| Formula | Symmetry | Method | Volume [Å³ per atom] | lab value |
|---|---|---|---|---|
| K$_6$Mg$_3$H$_4$F$_8$ | I$\bar{4}$m2, no. 119 | DFT (r2SCAN) | 15 | - |
| cobalt sulfarsenide | Pca2$_1$, no. 29 | r²SCAN+rVV10 | 14 | volume = 14.51 Å³/atom (diffraction) |